Computed values

According to HSE06, with the vacuum from r2SCAN+rVV10, the ScOI (0001) surface (R-3m, #166) has an IP_HSE06 of 5.73 eV and a depth of the HSE06 conduction band minimum below the vacuum level of 3.46 eV.

According to r2SCAN+rVV10, Ac2OsGa (Pmmn) has a formation energy of -0.3 eV per atom.

According to VASP (PBE, initial state), a surface with NC–Si(NH)–O–Si–H dimers at a strain of −1% has a nitrogen 1s binding-energy shift ΔEB of -0.33 eV, a Si 2p CLS (left atom) of 0.77 eV and a Si 2p binding energy shift of the right atom of 0.38 eV.

At the VASP (PBE) level, the Si(111) surface functionalized with an equimolar mixed monolayer of Br, CN and OH (remark: counted from the hydrogen-terminated face) shows a change in surface stress of -0.0842 N/m.

At the DFT-r2SCAN level, InPt₂Sc (Fm-3m, #225) shows a volume per atom of 18 Å3/atom.

At the an optimally tuned hybrid with spin-orbit coupling level, Mg2OsH6 (Fm-3m) shows a calculated VBM–CBM gap of 4.9 eV.

According to r2SCAN+rVV10, LaBN₂ (Cmc2₁, #36) has a density of 5.54 g/cm3, an energy above the convex hull of competing phases of 63 meV/atom and a crystal binding energy relative to isolated atoms of 6.59 eV per atom.

According to DFT-r2SCAN, Y₂BaO₄ (Pnma, #62) has a formation energy of -3.6 eV per atom.

According to DFT-r2SCAN, V2ZnGaN (P3m1) has a formation energy of -0.6 eV per atom.

At the DFT-r2SCAN level, PbPdBa (Pnma, #62) shows a magnetization M of 0.0 Bohr magnetons per atom.

According to DFT-PBE, La₃BaSb₂ (P4/nmm, #129) has a magnetization M of 0.0 Bohr magnetons per atom.

At the DFT-r2SCAN level, Ti₆CN₆ (R-3, #148) shows a density of 4.85 g/cm3, an energy above the convex hull of competing phases of 116 meV/atom, a crystal binding energy relative to isolated atoms of 6.63 eV per atom and a D(EF) of 0.26 per eV per atom.

At the optB86b-vdW level, 2H-NbSe₂ shows a formation energy of -0.9 eV per atom.

According to spin-polarised PBEsol, the strained Rh/Ni₁/Co₃/Ir₂/Zn₁ stack (ε = −1.5%) has a work function W of 4.62 eV and a work per unit area to detach the cap of 5.60 J/m^2.

According to r2SCAN+rVV10, CdBi₂O₆ (P-31m, #162) has a formation energy of -1.0 eV per atom.

According to VASP (PBE+U), zinc complexed with phosphorus in Ga₃₀In₆N₃₆ has an energy of the defect level above the VB edge of 0.6295 eV, a log₁₀ of the hole capture coefficient Cp of -8.42 cm³/s, a DLTS T_max of 325 K and a radiative electron capture rate constant of 0.830 10⁻¹³ cm³/s.

At the DD-r2SCANH with spin-orbit coupling level, alpha-HfNBr shows an energy by which the lowest direct gap exceeds the band gap with the DD-r2SCANH functional of 0.00 eV.

At the RPBE level, the IrMg₂ (011) surface (Pnma, #62) shows a RPBE dissociative adsorption energy of CH₄ (adjacent fragments) of 0.39 eV.

At the DFT-r2SCAN level, Ge₃SiO₈ (P2₁/c, #14) shows a formation energy of -2.1 eV per atom.

According to RPBE, the (210) surface of YbNiGe (Pnma) has a N adsorption energy (RPBE) of -0.39 eV.

According to DFT-r2SCAN, Ca₂Sb₂O₇ (Imma, #74) has a calculated VBM–CBM gap of 2.7 eV. Experiment gives Ca2Sb2O7 (Imma) a band gap of 4.5 eV (orthorhombic, powder, UV-vis diffuse reflectance).

According to our DFT code (PBEsol), SiC: 4H-SiC with 3 O added and 1 C removed, in charge state +2, structure ca8a19 has an energy difference ΔE with respect to the starting configuration of -2.08 eV.

According to DFT-r2SCAN, Sn₂PtLi (Fm-3m, #225) has a volume per atom of 19 Å3/atom.

At the VASP (PBE, half hole) level, the H–Si(CH₂)–Si–F dimer at a strain of +0.5% shows a Si 2p binding energy shift of the right atom of 0.99 eV.